{"compound": "NbLiB4", "space_group": "P6/mmm", "method": "DFT-r2SCAN", "bulk modulus [GPa]": 152}
{"compound": "Li2GeN2", "space_group": "P-3m1", "method": "a learned potential, on a structure that the potential relaxed and DFT didn't", "volume by a learned potential, on a structure that it relaxed and DFT didn't [Å³ per atom]": 8.42, "formation energy by a learned potential, on a structure that it relaxed and DFT didn't [eV per atom]": -0.343, "energy above rivals by a learned potential, on a structure that it relaxed and DFT didn't [meV per atom]": 208}
{"compound": "MoNaF6", "space_group": "C2/m", "method": "r²SCAN+U", "volume [Å³/atom]": 17, "experiment": "MoNaF6 (Fm-3m): volume 17.19 Å³/atom (diffraction)"}
{"compound": "iron(III) tantalate", "space_group": "P2/c", "method": "r²SCAN+U", "magnetic moment [μB/atom]": 0.0}
{"compound": "FeV3O9", "space_group": "Pnma", "method": "r²SCAN+U", "volume [Å³/atom]": 20}
{"compound": "VHgLiO4", "space_group": "Imma", "method": "DFT-r2SCAN", "density [g/cm³]": 5.75, "energy above competing phases [meV/atom]": 36, "cohesive energy [eV/atom]": 4.48}
{"compound": "V2CoBaNa2O8", "space_group": "P-3", "method": "r²SCAN+U", "lesser of the donor's d share of the valence edge and the acceptor's d share of the conduction edge [%]": 46}
{"compound": "PaAs2", "space_group": "P4/nmm", "method": "DFT-r2SCAN", "density [g/cm³]": 9.65, "energy above competing phases [meV/atom]": -143, "cohesive energy [eV/atom]": 5.10, "states at Fermi level [per eV per atom]": 0.61}
{"compound": "γ-dicalcium silicate", "method": "DFT-HSE06", "volume [Å³/atom]": 14, "experiment": "volume 13.72 Å³/atom (diffraction)"}
{"compound": "VYBa2O6", "space_group": "Cmc2_1", "method": "DFT-r2SCAN", "magnetic moment [μB/atom]": 0.0}
{"compound": "CoCu2I4", "space_group": "I-42m", "system": "double counting: following, kelvin: 600", "method": "PBEsol+DMFT at 600 K, paramagnetic", "paramagnet's gap by DMFT [eV]": 2.7, "paramagnet's largest lasting local moment along one axis by DMFT [μB]": 2.9, "largest instantaneous local moment along one axis by DMFT [μB]": 2.92}
{"compound": "Ge2Si7Cl", "space_group": "R-3m", "method": "r²SCAN+rVV10", "density [g/cm³]": 2.92, "energy above competing phases [meV/atom]": 23, "cohesive energy [eV/atom]": 4.48}